{"compound": "Al5P3Sb2", "space_group": "R3m", "method": "WC", "calculated Eg (direct) [eV]": 0.585}
{"compound": "Na2In2GeS6", "space_group": "Cc", "system": "+2.25% uniaxial strain along [100]", "method": "HSE06@PBE", "calculated Eg (direct) [eV]": 3.187, "lab value": "unstrained Na2In2GeS6 (Cc): band gap = 3.17 eV (powder, 298 K, UV-vis diffuse reflectance)"}
{"compound": "GaAlO3", "space_group": "R-3", "system": "+1.5% (0001) biaxial strain", "method": "HSE06@PBE", "calculated Eg (direct) [eV]": 5.157, "lab value": "GaAlO3 (alloy, R-3c): band gap = 6.45 eV (film, XPS energy-loss onset)"}
{"compound": "hexagonal BN", "system": "-2% (0001) biaxial strain", "method": "HSE06@PBE", "calculated Eg (direct) [eV]": 4.981, "lab value": "BN (hexagonal (h-BN), P63/mmc): smallest direct gap = 6.4 eV (film, 300 K, photocurrent spectroscopy)"}
{"compound": "PbHgSeTe", "space_group": "P63mc", "system": "+2.4% biaxial strain in the (0001) plane, other dimensions held", "method": "r2SCAN+D3(BJ)", "calculated Eg (direct) [eV]": 0.527}
{"compound": "GeSi3O8", "space_group": "C2", "system": "-3% strain along [001], no Poisson relaxation", "method": "B3LYP", "calculated Eg (direct) [eV]": 6.939}
{"compound": "La2O2Te", "space_group": "I4/mmm", "system": "+1% (001) biaxial strain", "method": "TPSS", "calculated Eg (direct) [eV]": 2.289}
{"compound": "Si3As4", "space_group": "P31c", "method": "HSEsol", "calculated Eg (direct) [eV]": 0.696}
{"compound": "SnPb4SSe4", "space_group": "I4mm", "method": "PBE", "remark": "doubtful: the gap is so narrow that the bands may be crossed or inverted", "calculated Eg (direct) [eV]": 0.068}
{"compound": "Zr3TiO8", "space_group": "P4/mmm", "method": "HSEsol", "calculated Eg (direct) [eV]": 3.036}
{"compound": "CuPt-ordered GaAlAs2", "method": "PBE0@PBE", "remark": "doubtful: differences from other cells or methods may come from unequal k-meshes, smearings or other settings", "calculated Eg (direct) [eV]": 2.006}
{"compound": "BaSrHfTiO6", "space_group": "F-43m", "method": "GW (G₀W₀@PBE)", "calculated Eg (direct) [eV]": 4.039}
{"compound": "NaLiSO", "space_group": "P3m1", "method": "HSE06@PBE", "calculated Eg (direct) [eV]": 1.488}
{"compound": "Lu2GeSiO7", "space_group": "Pm", "method": "BLYP", "calculated Eg (direct) [eV]": 4.133}
{"compound": "GeSi5N8", "space_group": "R-3m", "method": "HSE06", "calculated Eg (direct) [eV]": 3.673}
{"compound": "Ba2ZrPbO6", "space_group": "Fm-3m", "method": "HSE06", "calculated Eg (direct) [eV]": 3.405}
{"compound": "K2TeOF4", "space_group": "Cmcm", "system": "P = 3 GPa", "method": "r2SCAN", "calculated Eg (direct) [eV]": 5.311}
{"compound": "InF", "space_group": "Fm-3m", "method": "r2SCAN+rVV10", "calculated Eg (direct) [eV]": 0.970}
{"compound": "alpha-quartz GeO2", "system": "P = 5 GPa", "method": "PBEsol0", "calculated Eg (direct) [eV]": 5.726, "lab value": "GeO2 (hexagonal, quartz type, P3121) at ambient pressure: band gap = 6.6 eV"}
{"compound": "GaTaC2", "space_group": "P63mc", "method": "GW (G₀W₀@PBE)", "calculated Eg (direct) [eV]": 1.470}
{"compound": "InAlN2", "space_group": "P3m1", "method": "HSE06", "calculated Eg (direct) [eV]": 2.053, "lab value": "Al0.5In0.5N (alloy, wurtzite, P63mc): optical gap = 2.56 eV (film, sputtered on sapphire, degenerate n-type 10^20-10^21 cm-3, Burstein-Moss shifted)"}
{"compound": "Al4As3PO16", "space_group": "I-4", "system": "uniaxial [001] strain of +1.5%", "method": "PBE+D3", "calculated Eg (direct) [eV]": 4.439}
{"compound": "WSSe", "system": "sheet", "method": "r2SCAN", "calculated Eg (direct) [eV]": 1.800}
{"compound": "ScPbPBr2", "space_group": "P-6m2", "system": "P = 4.5 GPa", "method": "rVV10", "calculated Eg (direct) [eV]": 0.602}